Computed values

| formula | space group | case | expt. | functional | remark | result |
|---|---|---|---|---|---|---|
| CuAu-I ordered InGaAs<sub>2</sub> | - | Pb replacing Ga (Pb<sub>Ga</sub>), site fraction 1/8 | - | DFT (PBEsol) | - | calculated gap between filled and empty levels 0.000 eV |
| cobalt aluminide (CoAl) | C2/m | (010) face, 5.8 Å slab | - | DFT (PBE) | - | work function 4.6 eV |
| Sn<sub>2</sub>Si<sub>3</sub>C<sub>2</sub>Ge<sub>3</sub> | R3m | (11-20) face, 5.6 Å slab | - | DFT (PBEsol) | - | work function 4.7 eV |
| ZnCdAl<sub>4</sub>Se<sub>8</sub> | C2 | - | - | PET-OMAD-S (machine-learned potential) | - | transverse speed of sound in a polycrystal 2.234 km/s; elastic Debye temperature 254.8 K |
| strontium zinc tungstate (Sr<sub>2</sub>ZnWO<sub>6</sub>) | P2<sub>1</sub>/c | (010) face, 8.4 Å slab | - | DFT (r2SCAN) | doubtful: it includes the strain energy of another functional's geometry | surface energy 1.3 J/m2 |
| HfZrS<sub>3</sub>Se | Pm | - | - | PBE0@PBE | - | calculated band gap 2.1 eV |
| indium monotelluride-II | - | neutral Te monovacancy (V<sub>Te</sub>), calculated in a cell of 32 atoms | - | PBE+D3(BJ) | - | density of states within about 0.4 eV of the Fermi level 0.391 states/eV per atom |
| zinc-blende gallium phosphide | F-43m | - | volume 20.24 Å³/atom (diffraction) | DFT (PBE) | - | volume 21 Å³/atom |